| Formula | Symmetry | System | Functional | Remark | Result | experiment |
|---|---|---|---|---|---|---|
| SiC (silicon carbide) | P$\bar{6}$m2, #187 | - | AM05 | - | volume per atom 8.9 Å3/atom | SiC (R3m): volume 10.36 Å³/atom (diffraction) |
| intermetallic FeCoNi | I4mm, #107 | - | PBE | - | DOS within ~0.2 eV of E$_F$ 1.087 states/eV per atom; average band velocity magnitude at E$_F$ 2.658 10⁵ m/s; spin polarization around the Fermi energy -71.35 %; maximum local spin moment 2.689 Bohr magnetons | - |
| intermetallic Fe$_2$PtCo | I4/mmm, #139 | - | PBEsol | - | ΔH$_f$ -0.07 eV/atom | - |
| Mn$_2$AsCl | P3m1, #156 | - | PBEsol | not the ground state | DOS within ~0.2 eV of E$_F$ 0.862 states/eV per atom; average band velocity magnitude at E$_F$ 1.956 10⁵ m/s; spin polarization around the Fermi energy -65.29 %; maximum local spin moment 4.064 Bohr magnetons | - |
| hexagonal WMo2ReS8 | P-6m2 | +1.2% biaxial strain in the (0001) plane | GFN1-xTB (tight binding) | doubtful: it relaxed to a cell whose proportions differ from the given one's by over 8% | DOS within ~0.4 eV of E$_F$ 0.200 states/eV per atom; strain-induced change in total energy 3.056 meV/atom; mean in-plane stress σ$_∥$ (positive = tensile) 2.343 GPa | - |
| intermetallic AgCu$_2$Ni | F$\bar{4}$3m, #216 | - | revPBE | - | volume per atom 13.5 Å3/atom | - |
| SrLa$_2$Fe$_2$O$_7$ (strontium lanthanum iron oxide) | I4mm, #107 | - | PBE+U | - | ΔH$_f$ -2.88 eV/atom | - |
| K$_2$AuCuO$_4$ (potassium gold copper oxide) | Amm2, #38 | - | PBEsol | - | mass density 4.552 g cm⁻³; mean nearest-neighbor separation 2.054 Å; unit cell dimension c 11.60 Å; mean distance between the K site and its first-shell neighbors 2.877 Å | - |